Compound	Space group	System	experiment	Method	Result
TaP2	I4/mmm	-	TaP2 (NbAs2 type, C2/m): density 8.41 g/cm³	GGA-PBE	D_calc 9.332 g/cc; ⟨d_NN⟩ 2.676 Å; lattice parameter along the a axis 3.275 Å; lattice constant c 8.061 Å; mean separation ⟨d⟩ between phosphorus and its 10 closest neighbors 2.679 Å
hexagonal Mo1 Nb1 S2 Se2	P-6m2	2 + 2 superlattice	-	PBE+D3(BJ)	D_calc 5.974 g/cc; ⟨d_NN⟩ 2.494 Å; lattice parameter along the a axis 3.289 Å; lattice constant c 12.19 Å; mean separation ⟨d⟩ between sulfur and its 3 closest neighbors 2.462 Å; mean separation ⟨d⟩ between selenium and its 3 closest neighbors 2.526 Å
CsSnI2Br	Pmmm	-	-	GGA-PBEsol	D_calc 4.590 g/cc; ⟨d_NN⟩ 3.232 Å; lattice parameter along the a axis 4.501 Å; b lattice parameter 5.729 Å; lattice constant c 8.213 Å; mean separation ⟨d⟩ between tin and its 6 closest neighbors 3.067 Å
trigonal Hf1 S1 Te1	P3m1	-	-	PBE+D3(BJ)	D_calc 7.449 g/cc; ⟨d_NN⟩ 2.647 Å; lattice parameter along the a axis 3.734 Å; lattice constant c 6.242 Å; mean separation ⟨d⟩ between tellurium and its 3 closest neighbors 2.881 Å
RhSi	Pnma	-	density 8.071 g/cm³ (MnP type, X-ray density), a = 5.553 Å (powder, on the paper's own axes)	r²SCAN	D_calc 7.967 g/cc; ⟨d_NN⟩ 2.409 Å; lattice parameter along the a axis 5.543 Å; b lattice parameter 3.086 Å; lattice constant c 6.384 Å; mean separation ⟨d⟩ between silicon and its 8 closest neighbors 2.505 Å
Sb2TaNbC4	P3m1	1 + 1 superlattice	-	r²SCAN+D3(BJ)	D_calc 6.386 g/cc; ⟨d_NN⟩ 2.097 Å; lattice parameter along the a axis 3.379 Å; lattice constant c 14.87 Å; mean separation ⟨d⟩ between niobium and its 4 closest neighbors 2.047 Å; mean separation ⟨d⟩ between tantalum and its 4 closest neighbors 2.048 Å
tetragonal As1 In4 P2 Sb1	P-4m2	2 + 2 superlattice	-	GGA-PBE	D_calc 5.035 g/cc; ⟨d_NN⟩ 2.649 Å; lattice parameter along the a axis 4.373 Å; lattice constant c 24.75 Å; mean separation ⟨d⟩ between antimony and its 4 closest neighbors 2.811 Å; mean separation ⟨d⟩ between arsenic and its 4 closest neighbors 2.675 Å
Ni2SnBi	P-3m1	4 + 4 superlattice	-	r²SCAN	D_calc 10.23 g/cc; ⟨d_NN⟩ 2.598 Å; lattice parameter along the a axis 4.020 Å; lattice constant c 20.66 Å; mean separation ⟨d⟩ between bismuth and its 6 closest neighbors 2.679 Å; mean separation ⟨d⟩ between tin and its 6 closest neighbors 2.633 Å